First-principles data

1. ScBiAl2O6 (P-3m1): PBE volume 11.8 Å³/atom
2. CaMg2Sb2 (P-3m1), +0.75% biaxial strain in the (0001) plane: MS2 volume 28.7 Å³/atom [measured: unstrained CaMg2Sb2 (P-3m1): volume = 28.51 Å³/atom (diffraction)]
3. Cu2PbGeSe4 (I-4), (001) plane strained biaxially by -3%: PBE volume 25.6 Å³/atom
4. MgZnW2O8 (P2), +0.5% uniaxial strain along [001]: PBEsol volume 11.0 Å³/atom
5. orthorhombic tridymite (silicon dioxide) (C2221): PBEsol volume 15.3 Å³/atom [measured: volume = 15.08 Å³/atom (diffraction)]
6. Ta3NbO10 (Pm), (001) plane strained biaxially by -1.6%: LDA volume 13.2 Å³/atom
7. IrCo3Si4 (R3): MACE-MPA-0 (machine-learned potential) volume 11.5 Å³/atom
8. NiCuAl2 (P2/m), (001) plane strained biaxially by +1%: EAM (force field) (remark: doubtful: it relaxed to a cell whose proportions differ from the given one's by over 8%) volume 14.3 Å³/atom
9. wurtzite boron monoarsenide (P63mc): r2SCAN volume 13.7 Å³/atom [measured: BAs (F-43m): volume = 13.63 Å³/atom (diffraction)]
10. Ti2MoCo (P2/m): EAM (force field) volume 15.8 Å³/atom
11. HfZrSiGeO8 (I-4m2), (001) plane strained biaxially by +2.4%: PET-MAD-S 1.6 (machine-learned potential) volume 11.7 Å³/atom
12. Y2AlVO7 (Cm): PBE volume 14.4 Å³/atom
13. PbHfS3 (Pnma), under uniaxial strain of -1.5% in the [010] direction: SevenNet-l3i5 (machine-learned potential) volume 24.6 Å³/atom [measured: unstrained PbHfS3 (Pnma): volume = 23.40 Å³/atom (diffraction)]
14. WTaSe3Te (P3m1), (0001) plane strained biaxially by +1.2%: rev-vdW-DF2 volume 22.9 Å³/atom
15. VNbCN (P3m1): SCAN volume 9.8 Å³/atom
16. AgCuSe (Cmcm): PBEsol volume 19.2 Å³/atom [measured: AgCuSe (Pmmn): volume = 17.57 Å³/atom (diffraction)]
17. NbCr2 (P63/mmc): PBEsol volume 13.5 Å³/atom [measured: NbCr2 (Fd-3m): volume = 14.13 Å³/atom (diffraction)]
18. Pt2Cu3Al5 (P4/mmm), (001) plane strained biaxially by +1.5%: EAM (force field) (remark: doubtful: it relaxed to a cell whose proportions differ from the given one's by over 8%) volume 15.2 Å³/atom
19. Cd2BiTaO6 (R-3), -3% biaxial strain in the (0001) plane: PBE volume 13.8 Å³/atom
20. Y2FeCo3B4 (C222), +1.2% uniaxial strain along [001]: PBEsol volume 11.6 Å³/atom
21. InAl2P3 (P3m1), at 6 GPa: MACE-MPA-0+D3(BJ) (machine-learned potential) volume 20.6 Å³/atom
22. In2PSb (P3m1): MACE-MPA-0 (machine-learned potential) volume 31.2 Å³/atom
23. CaZrNi4Ge4 (C2/m), (100) plane strained biaxially by -1%: PBEsol volume 15.1 Å³/atom
24. TaNb3P4 (C2): PET-OMAD-S (machine-learned potential) volume 15.5 Å³/atom
25. Ba2BiTaO6 (I4/m): r2SCAN volume 15.8 Å³/atom
26. Ge7Si (P3m1): MACE-MPA-0 (machine-learned potential) volume 23.0 Å³/atom
27. AlIn2GaO6 (R3): PBE volume 11.2 Å³/atom
28. In2Al2NAs3 (R3m): LDA volume 21.7 Å³/atom
29. YSc2InN4 (Pmm2): PBE volume 12.7 Å³/atom
30. SiGe5Sb8 (Pm): PBE volume 34.2 Å³/atom
31. zinc-blende ZnS (F-43m), +1% biaxial strain in the (111) plane: PET-OMat-S (machine-learned potential) volume 20.5 Å³/atom [measured: unstrained ZnS (F-43m): volume = 19.84 Å³/atom (diffraction)]
32. rhombohedral perovskite lanthanum aluminum oxide, under uniaxial strain of +0.75% in the [11-20] direction: MACE-MPA-0 (machine-learned potential) volume 11.2 Å³/atom [measured: unstrained LaAlO3 (R-3c): volume = 11.05 Å³/atom (diffraction)]